Calculated properties

Task: estimate the DFT (PBEsol) result for BaZrN2 in No. 122.
Answer: hole mass (harmonic mean over directions) 0.896 m_e, shear modulus (Hill average) 27.83 GPa, Young's modulus (Hill average) 75.32 GPa, elastic constant C11 182.3 GPa and elastic constant C12 66.92 GPa

Task: estimate the HSE06+D3(BJ) result for VReS3Te in P3m1.
Answer: volume 16.8 Å³ per atom

Q: What does DFT (r2SCAN) give for In4GeP2S in No. 121?
A: The density is 4.857 g/cm³, the mean distance to the nearest neighbour is 2.580 Å, the lattice constant a is 5.953 Å, the lattice constant c is 12.08 Å and the mean distance from the P site to its 4 nearest neighbours is 2.569 Å.

Q: What does PBEsol+D3(BJ) give for RbBe2F5 in No. 5?
A: The volume is 13.6 Å³ per atom.
When RbBe2F5 (P1) is measured, the volume is 14.31 Å³/atom (diffraction).

Q: What does rev-vdW-DF2 give for Fe2P2O7 in C2/m?
A: The largest spin moment on one atom is 3.596 μB.

Task: estimate the DFT (PBEsol) result for V4AuC2S in No. 187.
Answer: lowest optical phonon at the zone centre (negative if imaginary) 79.20 cm⁻¹, resistivity from phonons at 300 K (in the basal plane) 34.54 μΩ cm, resistivity from phonons at 300 K (along c) 61.92 μΩ cm, electron-phonon coupling constant λ 0.514 and electrons' mean free path at 300 K 3.340 nm

Task: estimate the DFT (PBEsol) result for BaHfAs2O8 in No. 12 (remark: doubtful).
Answer: hole mass (harmonic mean over directions) 3.399 m_e

Task: estimate the MACE-MPA-0+D3(BJ) (machine-learned potential) result for ZrS2 in No. 166 ((0001)-plane biaxial strain: +2%, cell clamped out of plane).
Answer: energy relative to the unstrained cell 9.466 meV/atom and mean in-plane stress, positive in tension 3.171 GPa